Simulation summary

Task: estimate the DFT-PBE result for ordered Hf$_{0.5}$Ti$_{0.5}$Si (Pmc2$_{1}$, #26) (biaxially strained by +2% in the (001) plane).
Answer: density of states within about 0.2 eV of the Fermi level 0.288 states/eV per atom, energy relative to the unstrained cell 10.28 meV/atom and mean in-plane stress, positive in tension 5.016 GPa

As measured, unstrained TiFe2 (P63/mmc) has a volume of 13.00 Å³/atom (diffraction).
Q: What does EAM (force field) give for hexagonal Laves phase TiFe$_{2}$ (uniaxial strain ε = +3.6% along [0001])?
A: The volume is 13.5 Å³ per atom.

Q: What does DFT-PBE give for TiWMoAl (F-43m)?
A: The volume is 15.7 Å³ per atom.

Task: estimate the PET-OMat-S (machine-learned potential) result for titanium nitride (biaxially strained by -1.5% in the (001) plane).
Answer: energy relative to the unstrained cell 8.383 meV/atom and mean in-plane stress, positive in tension -9.726 GPa

Q: What does SevenNet-l3i5 (machine-learned potential) give for RuCoNi$_{2}$ (F$\bar{4}$3m, #216)?
A: The elastic constant C11 is 192.1 GPa, the elastic constant C12 is 244.6 GPa and the elastic constant C44 is 143.1 GPa.

Task: estimate the WC result for Mg$_{2}$HfSnO$_{6}$ (P4/mmm, #123) (remark: doubtful: it includes the strain energy of another functional's geometry).
Answer: formation energy -2.10 eV per atom

Task: estimate the PBE+D3(BJ) result for ordered Mg$_{0.5}$Zn$_{0.5}$Te (P3m1, #156) (biaxially strained by -1% in the (0001) plane).
Answer: volume 30.0 Å³ per atom

Q: What does PET-OMAD-S (machine-learned potential) give for PbSbAsO6 (P312) (+1.2% biaxial strain in the (0001) plane)?
A: The energy relative to the unstrained cell is 3.429 meV/atom and the mean in-plane stress, positive in tension is 3.267 GPa.

Task: estimate the DFT-PBE result for calcium stannate (Pm$\bar{3}$m, #221) (fixed CaTiO$_{3}$ cell).
Answer: mean distance to the nearest neighbour 2.101 Å and mean distance from the Sn site to its 6 nearest neighbours 1.940 Å

Q: What does DFT-PBE give for a two-dimensional crystal of ordered Sn$_{0.5}$Ge$_{0.5}$S$_{2}$?
A: The electron affinity is 5.58 eV.

Q: What does DFT-PBEsol give for Ti$_{3}$Nb$_{3}$Al$_{2}$C$_{4}$ (P3m1, #156)?
A: The density of states within about 0.4 eV of the Fermi level is 0.328 states/eV per atom.

Q: What does GFN1-xTB (tight binding) give for SnSi4C5 (Cm)?
A: The calculated smallest direct gap is 2.050 eV.

Q: What does MACE-MPA-0 (machine-learned potential) give for Mg4Sn2SiGeO12 (R3) (remark: without LO-TO splitting)?
A: The highest zone-center phonon is 727 cm⁻¹.

Q: What does DFT-r2SCAN give for TiWO5 (Pmn21) (+2.4% biaxial strain in the (001) plane, other dimensions held)?
A: The mean distance to the nearest neighbour is 1.809 Å, the shortest distance from O to its first shell of neighbours is 1.688 Å and the longest distance from O to its first shell of neighbours is 2.037 Å.

Task: estimate the CHGNet 0.3.0+D3(BJ) (machine-learned potential) result for tantalum pentoxide (Pmmn, #59) (biaxially strained by -2% in the (100) plane).
Answer: energy relative to the unstrained cell 12.07 meV/atom and mean in-plane stress, positive in tension -6.842 GPa

Task: estimate the optB88-vdW result for CsAlSeTe (Fmmm, #69) ([010] axis strained by +3%, remaining dimensions unchanged).
Answer: electron effective mass 0.43 electron masses

Task: estimate the AM05 result for AgAl (R$\bar{3}$m, #166).
Answer: density of states within about 0.2 eV of the Fermi level 0.315 states/eV per atom and mean Fermi velocity 10.03 10⁵ m/s

Q: What does PET-MAD-S 1.6 (machine-learned potential) give for InAlPBi (Pmm2, #25)?
A: The bulk modulus is 54 GPa.

Q: What does PET-MAD-S 1.6 (machine-learned potential) give for SnGe5Se6 (Pm) (remark: without LO-TO splitting)?
A: The highest zone-center phonon is 198 cm⁻¹.

Task: estimate the DFT (LDA) result for Cd$_{4}$SnS$_{3}$Te$_{2}$ (I4mm, #107).
Answer: lattice constant a 4.010 Å, lattice constant c 28.65 Å, density 6.630 g/cm³ and mean distance to the nearest neighbour 2.679 Å

Q: What does PET-OMat-S+D3(BJ) (machine-learned potential) give for MgZn$_{5}$O$_{6}$ (P3m1, #156) (biaxially strained by -1% in the (0001) plane)?
A: The energy relative to the unstrained cell is 1.640 meV/atom and the mean in-plane stress, positive in tension is -2.189 GPa.

Task: estimate the DFT-PBEsol result for nickel trialuminide (Imm2, #44).
Answer: density of states within about 0.2 eV of the Fermi level 0.396 states/eV per atom and mean Fermi velocity 6.967 10⁵ m/s

Task: estimate the DFT-PBE result for Y$_{3}$AlSi$_{6}$N$_{8}$O$_{6}$ (Cm, #8) (fixed Y$_{3}$ScSi$_{6}$N$_{8}$O$_{6}$ cell).
Answer: calculated smallest direct gap 2.813 eV

Task: estimate the DFT-PBE result for Ag$_{2}$InAlO$_{4}$ (P1, #1).
Answer: density 6.595 g/cm³, mean distance to the nearest neighbour 2.024 Å, lattice constant a 6.252 Å, lattice constant b 6.515 Å and lattice constant c 8.290 Å

Task: estimate the rev-vdW-DF2 result for PbZnS2 (P-6m2).
Answer: lattice constant a 3.886 Å, lattice constant c 17.33 Å, density 4.935 g/cm³ and mean distance to the nearest neighbour 2.466 Å

Q: What does DFT-PBEsol give for Ir$_{3}$Co$_{7}$ (P3m1, #156) (biaxially strained by +0.5% in the (0001) plane)?
A: The volume is 11.9 Å³ per atom.

Q: What does DFT-PBE give for Cu6SnGe (Pmm2)?
A: The density of states within about 0.2 eV of the Fermi level is 0.256 states/eV per atom.

Q: What does DFT-PBEsol give for Ti2Mo2CN (I-4m2) (at 6 GPa)?
A: The calculated band gap is 0.00 eV.

Q: What does PET-MAD-S 1.6 (machine-learned potential) give for wurtzite zinc telluride (P6$_{3}$mc, #186)?
A: The energy relative to the zinc blende structure is 7.00 meV/atom.

In experiments on LuFe6Ge6 (P6/mmm), a = 5.097, c = 8.083 Å (powder X-ray diffraction).
Task: estimate the DFT-PBE result for LuFe6Ge6 (P6/mmm).
Answer: lattice constant a 5.076 Å and lattice constant c 8.113 Å

Task: estimate the PBE+D3(BJ) result for GeSSe (P$\bar{3}$m1, #164).
Answer: bulk modulus 39 GPa

Experiment gives Ge (Fd-3m) a Poisson's ratio of 0.28, a microindentation hardness of 800 kgf/mm² (single crystal) and a longitudinal speed of sound of 5.41 km/s. Experiment gives Ge (cubic, Fd-3m) a transverse speed of sound of 3.2 km/s. Experiment gives Ge (diamond structure, Fd-3m) a Debye temperature of 370 K (approximate value).
Q: What does GFN1-xTB (tight binding) give for lonsdaleite germanium?
A: The elastic constant C44 is 26.74 GPa, the Poisson's ratio (Hill average) is 0.307, the Vickers hardness (empirical estimate) is 4.678 GPa, the longitudinal speed of sound in a polycrystal is 4.738 km/s, the transverse speed of sound in a polycrystal is 2.501 km/s and the elastic Debye temperature is 287.2 K.